DFT results

[HSE06] alpha-Ga₂O₃: calculated minimum direct energy gap = 4.80 eV, calculated band gap including spin-orbit coupling = 4.55 eV; vs experimental value: smallest direct gap = 5.3 eV (α (corundum)), band gap = 5.1 eV (α, corundum)
[r2SCAN] rhombohedral UTaC₂ (No. 166), (101̄4) surface plane: work function = 2.9 eV
[r2SCAN] monoclinic SrPt₂As₂ (No. 14): mean atomic volume = 20 Å^3/atom
[r2SCAN] orthorhombic BaSr₂Au₈Sn₃ (No. 58): B0 = 72 GPa
[r2SCAN0] trigonal Sr₂₄CrHf₅O₃₆ (No. 147): mean atomic volume = 15 Å^3/atom
[r2SCAN] Ta3O8 (Pmma): mean atomic volume = 13 Å^3/atom; vs experimental value: volume = 13.02 Å³/atom (diffraction)
[r2SCAN] ZnS2O6F2 (P-3): total magnetic moment per atom = 0.0 μB per atom
[G0W0@r2SCAN, with spin-orbit coupling where it matters, averaged at 300 K, over all directions] rhombohedral TbGa₃(BO₃)₄ (No. 155), start: r²SCAN, carriers: electrons (remark: without spin-orbit coupling): average electron effective mass me* from G0W0 = 0.38 m₀
[r2SCAN+rVV10] Sr2ZnWO6 (P21/c), (10-1) surface (remark: about 1.4 eV less on a face of like energy): electron affinity Eea calculated with a semilocal XC functional = 3.11 eV, semilocal ionization energy = 6.50 eV
[r2SCAN] MnNi3Ga (C2/m): B0 = 174 GPa
[r2SCAN+rVV10] monoclinic Ag₂CdSiTe₃Se (No. 8): total magnetic moment per atom = 0.0 μB per atom
[r2SCAN+U] triclinic Co₈AlB₁₅O₃₂ (No. 1): calculated band gap = 3.2 eV
[r2SCAN] Ti2NbAlB8 (P6/mmm), (0001) surface: surface formation energy = 1.4 J m-2
[r2SCAN] hexagonal Ni₅Ge₃ (No. 189): density = 8.65 g/cm³, decomposition energy ΔEd (compound minus competing phases) = 37 meV per atom, atomisation energy per atom = 4.60 eV atom⁻¹, DOS at the Fermi level = 0.55 per eV per atom
[the study of a defect (r2SCAN, against HSE06's band edges)] zinc-blende GeSi (F-43m), Ni on Si's site: E_f(defect) at EF = (EV + EC)/2 for the most favorable chemical potentials = 2.48 eV
[r2SCAN] LiBeP (P4/nmm): mean atomic volume = 13 Å^3/atom; vs experimental value: volume = 13.15 Å³/atom (diffraction)
[r2SCAN+D4] rhombohedral Ce₂SiBr₂ (No. 166) (remark: the magnetic order is undecided): largest local moment = 1.02 μB, Js = 0.00 T
[r2SCAN] orthorhombic Sc₁₅OsMo₈O₄₈ (No. 42), (010) surface plane: surface formation energy = 1.0 J m-2
[r2SCAN] tetragonal Co₅Ru₁₁ (No. 123) (remark: the magnetic order is undecided): largest local moment = 1.84 μB, Js = 0.09 T, absolute value of the spin polarization at EF = 3 %, energy of the lowest non-ferromagnetic order relative to the ferromagnetic state = -20 meV per magnetic atom
[r2SCAN] cubic ScNi₂Ge (No. 225), (331) surface plane, non-spin-polarized: surface formation energy = 1.4 J m-2
[r2SCAN] Cu8Hg3AuGe4Te8S8 (Cm): formation energy = -0.2 eV atom⁻¹
[r2SCAN] rhombohedral Ca₂NBr (No. 166): density = 3.55 g/cm³, decomposition energy ΔEd (compound minus competing phases) = -126 meV per atom, atomisation energy per atom = 4.21 eV atom⁻¹
[r2SCAN] tetragonal RbBa₂₃Sr₈O₃₂ (No. 123) (remark: the magnetic order is undecided): total magnetic moment per atom = 0.0 μB per atom
[r2SCAN] orthorhombic Sr₂GeS₄ (No. 40): formation energy = -1.6 eV atom⁻¹